Cu3FeSnS5 (Cm)
functional: r2SCAN
mean atomic volume: 19.2 Å^3/atom

Sr2CaWO6 (P21/c)
functional: PBE
mean atomic volume: 14.2 Å^3/atom
experimental value: volume = 13.84 Å³/atom (293 K, diffraction)

trigonal Si4BiAs5 (P-3m1, trigonal)
functional: r2SCAN+rVV10
mean atomic volume: 24.4 Å^3/atom

trigonal InGeTe3 (P-31m, trigonal)
functional: r2SCAN+rVV10
mean atomic volume: 31.9 Å^3/atom

orthorhombic Na2MnS2 (Ibam, orthorhombic)
functional: PBE
mean atomic volume: 21.1 Å^3/atom

hexagonal LiBaSb (P-6m2, hexagonal)
functional: HSEsol
mean atomic volume: 30.9 Å^3/atom
experimental value: LiBaSb (P63/mmc): volume = 31.22 Å³/atom (293 K, diffraction)

Hf2Pt3Al3 (P63/mmc)
functional: PBE
mean atomic volume: 16.7 Å^3/atom

hexagonal Zr2B (P63/mmc, hexagonal)
functional: r2SCAN
mean atomic volume: 17.0 Å^3/atom

trigonal NaHf2N3 (P-3m1, trigonal)
functional: PBE
mean atomic volume: 12.8 Å^3/atom

Fe2NiIrPt (Cm)
functional: r2SCAN
mean atomic volume: 13.2 Å^3/atom

KCuGaF6 (P-421m)
functional: HSE06+D3
mean atomic volume: 13.6 Å^3/atom
experimental value: KCuGaF6 (P21/c): volume = 13.52 Å³/atom (diffraction)

NaMn2AsTe (P4mm)
functional: r2SCAN+rVV10
mean atomic volume: 26.0 Å^3/atom

trigonal Rb3Fe2Cl9 (P-3m1, trigonal)
functional: r2SCAN+U
mean atomic volume: 26.4 Å^3/atom

EuNi2B6 (Cmmm)
functional: PBE
mean atomic volume: 9.3 Å^3/atom

orthorhombic Cs2CuP (Cmcm, orthorhombic)
functional: r2SCAN
mean atomic volume: 33.0 Å^3/atom

Rb2PtSb2 (Cmcm)
functional: PBE
mean atomic volume: 37.5 Å^3/atom

orthorhombic SmFe2SiC (Cmcm, orthorhombic), NSP calculation
functional: PBE
mean atomic volume: 13.6 Å^3/atom

orthorhombic AsO2 (Pnma, orthorhombic)
functional: r2SCANh
mean atomic volume: 13.9 Å^3/atom
experimental value: volume = 13.63 Å³/atom (diffraction)

hexagonal SrRu6AlAs3 (P-6m2, hexagonal)
functional: PBE
mean atomic volume: 15.9 Å^3/atom

tetragonal Rb3Eu2H7 (I4/mmm, tetragonal)
functional: PBE
mean atomic volume: 22.6 Å^3/atom

trigonal HfSeS (P3m1, trigonal)
functional: r2SCAN
mean atomic volume: 25.0 Å^3/atom

hexagonal KAuSb (P63/mmc, hexagonal)
functional: r2SCAN
mean atomic volume: 32.0 Å^3/atom

CsCdAs (P63/mmc)
functional: HSEsol
mean atomic volume: 33.9 Å^3/atom

rhombohedral Na3BiZnS4 (R3m, rhombohedral)
functional: r2SCAN
mean atomic volume: 22.0 Å^3/atom